Formula	Symmetry	Case	Theory	Remark	Result	experiment
SSc2Te2	R-3m	+1.6% (0001) biaxial strain, out-of-plane dimension fixed	rev-vdW-DF2	-	computed band gap 0.00 eV	-
AlGa5P2Sb4	C2	biaxial ε∥ = -1.6%, (001) plane	r2SCAN	-	V/N 25.2 A^3/atom	-
GeO6TaY	P312	biaxial ε∥ = -3%, (0001) plane	HSE06	-	computed band gap 5.54 eV	-
GeMn2Se4	I-42m	-	HSE06	doubtful: it includes the strain energy of another functional's geometry	formation energy from the elements -0.67 eV atom⁻¹	-
GeO2S2Sr2	C2/m	-	r2SCAN	-	a-axis length 11.52 Å; cell length b 3.757 Å; unit-cell parameter c 6.926 Å; crystallographic density Dx 4.412 g/cm3; ⟨dNN⟩ 2.197 Å; β angle of the conventional unit cell 120.2 degrees	-
InYZn	Imm2	-	PBEsol	-	formation energy from the elements -0.49 eV atom⁻¹	-
calcium fluoride	P6_3/mmc	at 4 gigapascals	PBEsol+D3	-	V/N 11.1 A^3/atom	CaF2 (Fm-3m) at ambient pressure: volume 13.50 Å³/atom (100 K, diffraction)
tetragonal strontium hafnate	I4/mcm	-	r2SCAN	-	formation energy from the elements -3.75 eV atom⁻¹	SrHfO3 (Pnma): formation enthalpy -426.26 kcal/mol (298 K)
CoNiSn4	I422	-	HSE06	doubtful: it includes the strain energy of another functional's geometry	formation energy from the elements 0.02 eV atom⁻¹	-
SrCa5Pt3Li3	Cm	at 2 GPa	TM	doubtful: the average over energy may be far from the value at the Fermi level itself, and can even change the other way	electronic DOS in a window of about ±0.4 eV centered on the Fermi energy 0.549 states/eV per atom	-
cinnabar (mercuric sulfide)	-	-	rev-vdW-DF2	-	V/N 24.1 A^3/atom	volume 23.55 Å³/atom (diffraction)
Nb2Re2S5Te3	P3m1	biaxial ε∥ = +2%, (0001) plane	HSE06+D3(BJ)	-	electronic DOS in a window of about ±0.4 eV centered on the Fermi energy 0.389 states/eV per atom	-
Mo6Ni2Pt	P-3m1	-	HISS	-	computed band gap 0.00 eV	-
D03-ordered triiron aluminide	-	biaxial ε∥ = +2%, (111) plane	PBEsol	-	magnetic moment 1.48 μ_B/atom	unstrained Fe3Al (Fm-3m): saturation moment per atom 1.3 μB
Mg2PbSe4Sn	Pmm2	-	r2SCAN	-	computed smallest valence-to-conduction band gap at the same k-point 1.286 eV	-
Cd2Mg6S5Te3	P3m1	biaxial ε∥ = +0.5%, (0001) plane	TASK	-	harmonic mean of the directional hole effective masses 0.422 m_e	-